{"formula": "ordered Cd0.25Hg0.25Zn0.5Se", "sg": "P-42m", "case": "using the CdHgZn2S4 cell parameters", "xc": "vdW-DF-cx", "lowest zone-center optical phonon frequency (negative if imaginary) [cm⁻¹]": -46.29}
{"formula": "BeHgS2", "sg": "Pmn21", "xc": "r2SCAN meta-GGA", "reciprocal of the direction-averaged inverse hole effective mass [m0]": 0.949, "energy relative to the P-4m2 phase [meV atom⁻¹]": -16.34}
{"formula": "Nb3TiCN3", "sg": "P4mm", "xc": "r2SCAN+SOC", "remark": "doubtful: it includes the strain energy of another functional's geometry", "formation energy per atom [eV atom⁻¹]": -1.20}
{"formula": "KLaIn2I5Cl", "sg": "P1", "xc": "GGA-PBEsol", "reciprocal of the direction-averaged inverse hole effective mass [m0]": 0.876, "Hill-averaged shear modulus G_H [GPa]": 2.38, "VRH-averaged elastic modulus E [GPa]": 6.67, "Poisson's ratio (Hill)": 0.403, "longitudinal sound speed in the polycrystalline material [km s⁻¹]": 1.895}
{"formula": "Ti3NbZn2", "sg": "P4/mmm", "xc": "HSE06 hybrid DFT", "formation energy per atom [eV atom⁻¹]": -0.08}
{"formula": "ScTiCo4Al2", "sg": "P4/mmm", "xc": "r2SCAN+SOC", "density of states N(E) averaged over approximately E_F ± 0.2 eV [states/eV per atom]": 0.416, "maximum spin magnetic moment on a single atom [μB]": 0.517, "largest orbital moment magnitude on any atom [μB]": 0.008}
{"formula": "Ni4GaGe3", "sg": "Im-3m", "xc": "GGA-PBEsol", "density of states N(E) averaged over approximately E_F ± 0.2 eV [states/eV per atom]": 0.419, "Hill-averaged shear modulus G_H [GPa]": 24.79, "VRH-averaged elastic modulus E [GPa]": 70.65, "c11 [GPa]": 185.1, "c12 [GPa]": 142.6, "c44 [GPa]": 27.50}
{"formula": "V3Si2", "sg": "P4/mbm", "xc": "PET-MAD-S 1.6 (machine-learned potential)", "lowest zone-center optical phonon frequency (negative if imaginary) [cm⁻¹]": 137.0}
{"formula": "PtCu2In", "sg": "I-4m2", "xc": "SevenNet-0 (machine-learned potential)", "c44 [GPa]": 35.08, "Poisson's ratio (Hill)": 0.410}
{"formula": "ordered In0.25Ga0.75As", "sg": "Pmm2", "case": "under biaxial strain of +1% in the (010) plane, other dimensions fixed", "xc": "HSE06 hybrid DFT", "remark": "without LO-TO splitting", "ω_max(Γ) [cm⁻¹]": 260}
{"formula": "monoclinic wolframite scandium orthoniobate", "case": "under biaxial strain of +1% in the (001) plane", "xc": "r2SCAN-L", "theoretical E_g^dir [eV]": 3.594, "lab value": "unstrained ScNbO4 (monoclinic wolframite-type, P2/c): band gap = 4.8 eV (powder, UV-vis diffuse reflectance)"}
{"formula": "Ba2ZrNbO6", "sg": "Fm-3m", "xc": "GGA-PBEsol", "bulk elastic modulus [GPa]": 174}